DFT results

Q: What does PBEsol give for tetragonal Fe2LiP2 [I4/mmm]?
A: The volume is 12 Å³/atom.

Q: What does r2SCAN give for tetragonal Os2Ta2Hf [I4/mmm]?
A: The volume is 17 Å³/atom.

Q: What does r2SCAN+rVV10 give for rhombohedral Bi2S3 (bismuth sulphide) [R-3m]?
A: The volume is 26 Å³/atom.
As measured, Bi2S3 (Pnma) has a volume of 25.35 Å³/atom (diffraction).

Q: What does r2SCAN+rVV10 give for monoclinic Al2BaTeI6 [Cc]?
A: The volume is 42 Å³/atom.

Task: estimate the r2SCAN result for orthorhombic LiBH4 (lithium tetrahydridoborate) [Pnma].
Answer: volume 9 Å³/atom

Task: estimate the r2SCAN+rVV10 result for monoclinic AgLiAs2Te4 [C2/m].
Answer: volume 26 Å³/atom

Q: What does r2SCAN give for beta-molybdenum digermanide?
A: The volume is 15 Å³/atom.
As measured, MoGe2 (Pnma) has a volume of 15.65 Å³/atom (diffraction).

Q: What does r2SCAN give for cubic Ni2B (dinickel boride) [Fm-3m]?
A: The volume is 9 Å³/atom.
Experimentally, Ni2B (I4/mcm) has a volume of 8.82 Å³/atom (diffraction).

Task: estimate the r2SCAN+rVV10 result for orthorhombic PdNb9 [Cmmm].
Answer: volume 18 Å³/atom

Task: estimate the r2SCAN result for MgCuAl [P-62m].
Answer: volume 16 Å³/atom

Task: estimate the r2SCAN result for orthorhombic SnPb3Ca [Cmmm].
Answer: volume 29 Å³/atom

Q: What does HSE06 give for monoclinic TaLaBa2O6 [C2/m]?
A: The volume is 16 Å³/atom.